DFT results

Formula & Space group & Method & Calculated minimum direct band gap [eV] & expt. \\
\hline
KSb2O3Br & R3m, rhombohedral & HSE06 & 4.49 & - \\
Pt3MnTl2S6 & P-3m1, trigonal & r²SCAN & 0.61 & - \\
VLi2Cl4 & Cmmm, orthorhombic & HSE06 & 4.47 & - \\
Bi4SnTe7 & P-3m1 & HSE06 & 0.64 & - \\
Ca2Hf3Ta2O13 & P1 & HSE06 & 5.09 & - \\
Bi2Pb3Te2Se4 & R-3m, rhombohedral & HSE06 & 0.74 & - \\
tellurium dioxide & P-421m, tetragonal & HSE06 & 4.90 & TeO2 (alpha-TeO2 (paratellurite), P41212): smallest direct gap = 3.79 eV (powder, diffuse reflectance spectroscopy) \\
BeZnSe2 & P63mc, hexagonal & HSE06 & 3.37 & - \\